First-principles data

PET-OMat-S (machine-learned potential) predicts that Ca2AuBi [Fm-3m] (-0.75% biaxial strain in the (001) plane) has a cell volume per atom of 27.5 Å3/atom.
MS-PBEl gives Hg1 Se1 Sn1 [P3m1, no. 156] a cell volume per atom of 29.5 Å3/atom.
HSE06 predicts that C1 Hf1 Zr2 [C2/c, no. 15] has a cell volume per atom of 18.9 Å3/atom.
r2SCAN gives Ga5 In1 P6 [P-4m2, no. 115] a cell volume per atom of 21.1 Å3/atom.
PBEsol gives Cd1 In3 Mg2 Sc6 [C2/m, no. 12] a cell volume per atom of 21.7 Å3/atom.
r2SCAN predicts that K1 Lu1 Te2 [R-3m, no. 166] has a cell volume per atom of 34.5 Å3/atom.
PBEsol gives Au1 Cu1 Sn1 Zr1 [Pmmm, no. 47] a cell volume per atom of 17.9 Å3/atom.
SevenNet-0 (machine-learned potential) gives Al3 Cu1 Ga1 In1 Se8 [R3m, no. 160] a cell volume per atom of 22.6 Å3/atom.
r²SCAN+rVV10 gives Ti5 V1 [P-62m, no. 189] a cell volume per atom of 16.5 Å3/atom.
HSE06 gives Ag1 In2 [Fm-3m, no. 225] a cell volume per atom of 24.5 Å3/atom. Measurements on Ag1 In2 (I4/mcm) find a volume of 22.17 Å³/atom (diffraction).
SevenNet-l3i5 (machine-learned potential) predicts that La2 O6 Sn1 Ti1 [P2_1/c, no. 14] has a cell volume per atom of 14.5 Å3/atom.
r²SCAN+D3(BJ)+SOC predicts that CuAlCl4 (cuprous aluminum chloride) [I-4, no. 82] has a cell volume per atom of 23.5 Å3/atom. Experimentally, CuAlCl4 (Pna21) has a volume of 25.06 Å³/atom (293 K, diffraction).
PET-OMAD-S (machine-learned potential) predicts that Cl4 Hg1 Pb1 Tl2 [C2/m, no. 12] has a cell volume per atom of 29.5 Å3/atom.
HSE06 gives As2 Cu2 Ti1 [P-3m1, no. 164] a cell volume per atom of 16.0 Å3/atom.
HSE03 gives Hf3 Si2 [P4/mbm, no. 127] a cell volume per atom of 18.1 Å3/atom.
PBEsol predicts that ordered In0.5Al0.5P0.5Sb0.5 [R3m, no. 160] ([1-100] axis strained uniaxially by +1.2%) has a cell volume per atom of 27.2 Å3/atom.